Simulation summary

Task: estimate the r2SCAN+D3(BJ)-ATM result for monoclinic ZnAgRbS2 [C2/c] (using the RbNaZnS2 cell parameters).
Answer: computed Eg (direct) 1.479 eV
Measurements on unstrained ZnAgRbS2 (alloy, I4/mmm) find a band gap of 2.05 eV (UV-vis diffuse reflectance).

Task: estimate the r2SCAN0+SOC result for AsF3 [Pna21].
Answer: computed Eg (direct) 7.920 eV

Q: What does mBJ give for YScAlN3 [P3m1] (-1.6% uniaxial strain along [1-100])?
A: The computed Eg (direct) is 2.342 eV.

Task: estimate the PBEsol+U+SOC result for rhombohedral ordered Mg0.75Hg0.25Se0.5Te0.5 [R3m] (remark: doubtful: the gap is so narrow that the bands may be crossed or inverted).
Answer: computed Eg (direct) 0.137 eV